Computed values

## AgAlSe2 (silver aluminium diselenide) [P-4m2], +3% biaxial strain in (001), no Poisson relaxation
r2SCAN results
energy at which optical absorption first reaches 10 per micrometre: 3.015 eV
reflectance R at λ = 589 nm: 21.25 %
n(589 nm): 2.695
Im(ñ) at 589 nm: 0.189
n(193 nm): 2.214
Im(ñ) at 193 nm: 1.757
measured: unstrained AgAlSe2 (chalcopyrite, I-42d): refractive index = 2.47

## Li2S (dilithium sulfide) [P6_3/mmc]
PBEsol+D3 results
bulk modulus B: 41 GPa
measured: Li2S (Fm-3m): bulk modulus = 41 GPa

## Y2ScGaN4 [Pmmm]
EV93 results
remark: doubtful
ε∞ (isotropic average): 10.95
n∞ (orientational average): 3.309

## Na2Mn3Cl8 [R-3m], uud state
AM05 results
theoretical E_gap: 1.9 eV

## BaSrLa2N2O2 [R3m], R3m configuration, 40% heteroatomic pairs
optB88-vdW results
theoretical E_gap: 1.1 eV

## Ti4GeC2P [P-6m2], under uniaxial strain of -1% in the [11-20] direction
PBEsol results
N(E) within ~0.2 eV of EF: 0.386 states/eV per atom
total energy per atom referenced to zero strain: 1.091 meV per atom
uniaxial normal stress (compression negative): -2.729 GPa

## scheelite lutetium orthoniobate [I4_1/a], +1.6% equibiaxial strain in (001)
r2SCAN results
remark: doubtful
direction-averaged hole mass mh (harmonic mean): 2.120 m₀

## MgMnCu4Zn2 [P4/mmm], +3% equibiaxial strain in (100)
PBEsol+DMFT results
largest long-lived d-shell local moment in the paramagnetic state: 3.405 Bohr magnetons
maximum equal-time d-shell moment: 3.545 Bohr magnetons

## Ni3C [Pnma]
PBEsol results
ΔEf: 0.0 eV per atom
measured: Ni3C (R-3c): formation enthalpy = 38.5 kJ/mol (298 K)

## C4H5Cl3O3 [P-1], at 6 GPa
rVV10 results
mean atomic volume: 10 Å^3/atom

## LiBi2NbO6 [R3]
PBEsol results
mean atomic volume: 13 Å^3/atom

## Rh3Ag2In [P4/mmm]
PBEsol+SOC results
theoretical E_gap: 0.0 eV

## Ti4VN4 [I4/m]
PBEsol results
ΔEf: -1.7 eV per atom

## CoAg [P4/nmm]
r2SCAN results
remark: doubtful: it relaxed to a cell whose proportions differ from the given one's by over 8%
theoretical E_gap: 0.0 eV

## TiV2C2 [Immm]
r2SCAN results
mean atomic volume: 11 Å^3/atom

## Al2SSe2 [Cc], +1% uniaxial strain along [001]
r2SCAN results
direction-averaged hole mass mh (harmonic mean): 1.708 m₀
total energy per atom referenced to zero strain: 0.547 meV per atom
uniaxial normal stress (compression negative): 0.744 GPa